{"formula": "Nb4MoTe4", "sg": "I4/m", "xc": "r2SCAN+rVV10", "mean atomic volume [Å3/atom]": 23.4}
{"formula": "hexagonal intermetallic Mg3Pd", "sg": "P63/mmc", "xc": "r²SCAN", "mean atomic volume [Å3/atom]": 19.4, "measured": "Mg3Pd (P63cm): volume 19.39 Å³/atom (293 K, diffraction)"}
{"formula": "tetragonal ordered Mg0.75Zn0.25Te", "sg": "I-42m", "xc": "HSE06", "mean atomic volume [Å3/atom]": 32.6}
{"formula": "Li2O", "sg": "Pnma", "xc": "r²SCAN", "mean atomic volume [Å3/atom]": 7.6, "measured": "Li2O (Fm-3m): volume 8.22 Å³/atom (diffraction)"}
{"formula": "orthorhombic CaY14HfON15", "sg": "Pmma", "xc": "r2SCAN+rVV10", "mean atomic volume [Å3/atom]": 14.3}
{"formula": "orthorhombic SiAsSe", "sg": "Pnna", "xc": "HSE06+D3", "mean atomic volume [Å3/atom]": 23.8}
{"formula": "Ni37B36", "sg": "C2", "xc": "r²SCAN", "mean atomic volume [Å3/atom]": 8.0}
{"formula": "monoclinic Cs2HfI4Cl2", "sg": "C2/m", "xc": "r2SCAN+rVV10", "mean atomic volume [Å3/atom]": 39.4}
{"formula": "triclinic Pd12P11S13", "sg": "P1", "xc": "r²SCAN", "mean atomic volume [Å3/atom]": 18.8}
{"formula": "orthorhombic cerium terbium selenide CeTbSe3", "sg": "Fddd", "xc": "r²SCAN", "mean atomic volume [Å3/atom]": 31.9}
{"formula": "monoclinic gallium iridium selenide Ga2Ir3Se4", "sg": "P21/c", "xc": "r²SCAN", "mean atomic volume [Å3/atom]": 18.3}
{"formula": "monoclinic NaSbO2(OH)2", "sg": "C2/m", "xc": "r2SCAN+rVV10", "mean atomic volume [Å3/atom]": 10.9}
{"formula": "orthorhombic V4SiO6", "sg": "Pnma", "xc": "r2SCAN+U", "mean atomic volume [Å3/atom]": 9.8}
{"formula": "orthorhombic intermetallic ZrWMn", "sg": "Imma", "xc": "r²SCAN", "mean atomic volume [Å3/atom]": 16.9}
{"formula": "hexagonal YGaO3", "sg": "P63cm", "xc": "r²SCAN", "mean atomic volume [Å3/atom]": 12.3}
{"formula": "monoclinic iron orthotitanate", "sg": "C2/m", "xc": "r2SCAN+U", "mean atomic volume [Å3/atom]": 11.1, "measured": "Fe2TiO4 (Fd-3m): volume 11.14 Å³/atom (diffraction)"}
{"formula": "rhombohedral Sc2Mg2Zr2Nb4NiAl9", "sg": "R-3m", "xc": "r²SCAN", "mean atomic volume [Å3/atom]": 17.4}
{"formula": "monoclinic intermetallic Y2ThNi2", "sg": "C2/m", "xc": "r²SCAN", "mean atomic volume [Å3/atom]": 23.4}
{"formula": "ThCoAlH2", "sg": "P63/mmc", "xc": "r²SCAN", "mean atomic volume [Å3/atom]": 12.8}
{"formula": "L10 MnIr", "sg": "P4/mmm", "xc": "r²SCAN", "mean atomic volume [Å3/atom]": 13.6, "measured": "volume 13.53 Å³/atom (diffraction)"}
{"formula": "hexagonal GaNbSi2N4", "sg": "P-6m2", "xc": "r²SCAN", "mean atomic volume [Å3/atom]": 11.5}
{"formula": "CaIrSi", "sg": "Pnma", "xc": "r²SCAN", "mean atomic volume [Å3/atom]": 17.8}
{"formula": "orthorhombic BiSbSe3", "sg": "Pnma", "xc": "HSE06+D3", "mean atomic volume [Å3/atom]": 26.0}
{"formula": "tetragonal calcium rhenium oxide CaReO4", "sg": "I41/amd", "xc": "r²SCAN", "mean atomic volume [Å3/atom]": 14.9}